Simulation summary

formula, space group, measured, theory, remark, result
Fe2As, P4/nmm, -, GGA-PBEsol, -, isotropic shear modulus 45.6 GPa; isotropic Young's modulus 126 GPa; isotropic Poisson's ratio 0.378; elastic constant C11 228 GPa; elastic constant C12 110 GPa; elastic constant C13 146 GPa
wurtzite GaN, P63mc, "highest zone-centre phonon = 692 cm⁻¹ (300 K, inelastic x-ray scattering)", HSEsol, without LO-TO splitting, highest zone-center phonon 722 cm⁻¹